DFT results

Task: estimate the r2SCAN+rVV10 result for Rh2SbTe2 [P63/mmc].
Answer: atomic volume 22.1 Å³ per atom

Q: What does r2SCAN+rVV10 give for PdRbCsBr<sub>4</sub> [Pmmm, orthorhombic]?
A: The atomic volume is 38.4 Å³ per atom.

Task: estimate the r2SCAN+U result for W<sub>3</sub>O<sub>8</sub> [P2/c, monoclinic].
Answer: atomic volume 12.2 Å³ per atom

Task: estimate the r2SCAN meta-GGA result for RuMg<sub>2</sub>Sc [Immm, orthorhombic].
Answer: atomic volume 18.4 Å³ per atom

Q: What does r2SCAN meta-GGA give for MnPd6Au5 [Cmmm]?
A: The atomic volume is 15.9 Å³ per atom.

Task: estimate the r2SCAN meta-GGA result for MnCuS<sub>2</sub> [P-4m2, tetragonal].
Answer: atomic volume 18.9 Å³ per atom

Q: What does r2SCAN meta-GGA give for Au<sub>5</sub>Cu<sub>6</sub>Mn [Immm, orthorhombic]?
A: The atomic volume is 14.3 Å³ per atom.

Task: estimate the r2SCAN+rVV10 result for Na2YSbTe4 [P2/m].
Answer: atomic volume 31.2 Å³ per atom

Q: What does r2SCAN meta-GGA give for LiRbSi<sub>2</sub>O<sub>5</sub> [P2<sub>1</sub>, monoclinic]?
A: The atomic volume is 13.5 Å³ per atom.

Q: What does r2SCAN meta-GGA give for Au<sub>2</sub>PtMg<sub>3</sub>Sc<sub>3</sub> [P-62m, hexagonal]?
A: The atomic volume is 19.8 Å³ per atom.

Q: What does r2SCAN+rVV10 give for Tl<sub>2</sub>OHBr [P2<sub>1</sub>/m, monoclinic]?
A: The atomic volume is 22.2 Å³ per atom.

As measured, CuSbS2 (Pnma) has a volume of 20.70 Å³/atom (diffraction).
Task: estimate the r2SCAN+rVV10 result for CuSbS2 [P-1].
Answer: atomic volume 22.8 Å³ per atom

Q: What does r2SCAN+rVV10 give for AgBr3 [R-3m]?
A: The atomic volume is 30.1 Å³ per atom.

Q: What does r2SCAN meta-GGA give for Al<sub>3</sub>Ga<sub>4</sub>AgLa<sub>2</sub> [P-4m2, tetragonal]?
A: The atomic volume is 20.6 Å³ per atom.

Task: estimate the r2SCAN meta-GGA result for La2Pd2In [Cmmm].
Answer: atomic volume 25.4 Å³ per atom

Q: What does r2SCAN meta-GGA give for SnRuY [Pnma, orthorhombic]?
A: The atomic volume is 21.1 Å³ per atom.

Task: estimate the r2SCAN meta-GGA result for Na4CdUO6 [C2/m].
Answer: atomic volume 12.9 Å³ per atom

Q: What does r2SCAN meta-GGA give for CoMn<sub>3</sub> [Cmcm, orthorhombic]?
A: The atomic volume is 12.9 Å³ per atom.

Task: estimate the r2SCAN meta-GGA result for AuRu<sub>2</sub>Y<sub>3</sub> [P4/mmm, tetragonal].
Answer: atomic volume 20.7 Å³ per atom

Task: estimate the r2SCAN meta-GGA result for Pd4Pt2Ga [P1].
Answer: atomic volume 14.9 Å³ per atom

Q: What does r2SCAN+rVV10 give for AgYCa<sub>2</sub>Se<sub>4</sub> [P2/m, monoclinic]?
A: The atomic volume is 24.8 Å³ per atom.

Q: What does r2SCAN+U+rVV10 give for CrPdBr<sub>6</sub> [C2/m, monoclinic]?
A: The atomic volume is 27.6 Å³ per atom.

Task: estimate the r2SCAN+rVV10 result for Nb<sub>15</sub>IrS<sub>32</sub> [P1, triclinic].
Answer: atomic volume 19.7 Å³ per atom

Task: estimate the r2SCAN meta-GGA result for Rh<sub>3</sub>Co<sub>3</sub>Mo<sub>2</sub> [Pm, monoclinic].
Answer: atomic volume 13.0 Å³ per atom